DFT results

Formula	Symmetry	Case	Functional	Remark	Result	measured
AlYN$_2$	C2/m	-	r2SCAN	-	density 5.073 g/cm³; mean distance to the nearest neighbour 2.155 Å; lattice constant a 10.58 Å; lattice constant b 3.184 Å; lattice constant c 5.674 Å; β of the conventional cell 99.57 °	-
cesium hexafluoroosmate(V)	R$\bar{3}$m	-	DD-RSH-CAM	-	net moment 0.4 μB per atom	-
Ge3Si6C	R3m	+2% biaxial strain in the (0001) plane	PBEsol	-	density of states within about 0.2 eV of the Fermi level 0.077 states/eV per atom; energy relative to the unstrained cell 8.637 meV/atom; mean in-plane stress, positive in tension 3.696 GPa	-
cubic antiperovskite Sr3SiO	Pm-3m	-	PBEsol	without LO-TO splitting	top optical phonon 289 cm⁻¹	-
KO$_3$I	P2$_1$/m	-	vdW-DF2	-	volume 21 Å³ per atom	KO3I (P1): volume 17.76 Å³/atom (diffraction)
CoRu$_7$	R$\bar{3}$m	-	SevenNet-0 (machine-learned potential)	-	energy of formation 0.1 eV per atom	-
molybdenum diselenide	P2$_1$/m	biaxial ε$_∥$ = -1.2%, (001) plane	r²SCAN+D3(BJ)	-	longest distance from Se to its first shell of neighbours 2.624 Å; strain normal to the (001) plane 1.332 %	-
Sn$_2$Zn$_2$Au$_2$Sc$_3$	Cm	-	vdW-DF3-opt2	-	density of states within about 0.2 eV of the Fermi level 0.562 states/eV per atom	-